r²SCAN predicts that Ti2TaGe2 (P4/mbm) has an incompressibility of 163 GPa.
SevenNet-0 (machine-learned potential) predicts that La4Y2Sn3N2 (Imm2) has an incompressibility of 49 GPa.
HSE06 predicts that Li6Ac2AsP3 (Cm) has an incompressibility of 55 GPa.
PBEsol gives Ti5Te (Cmmm) an incompressibility of 119 GPa.
MACE-MPA-0 (machine-learned potential) gives Co2Rh4Ni5 (P-1) an incompressibility of 225 GPa.
PET-OMAD-S (machine-learned potential) predicts that ZrTiSi (P4/nmm) has an incompressibility of 123 GPa.
PBEsol predicts that In3GaAsSb3 (R3m) has an incompressibility of 47 GPa.
PET-OMat-S (machine-learned potential) gives Fe2Pd3Au (P4/mmm) an incompressibility of 149 GPa.
r²SCAN predicts that WS2O (P4/mmm) has an incompressibility of 138 GPa.
PBEsol gives RuP (C2/m) an incompressibility of 225 GPa.
PBEsol gives alpha-AgGaO2 an incompressibility of 156 GPa. Experiment gives it a bulk modulus of 169 GPa (3-layer polytype, powder, synchrotron XRD to 9.7 GPa).
PBEsol predicts that KLiTe (P4/nmm) has an incompressibility of 21 GPa.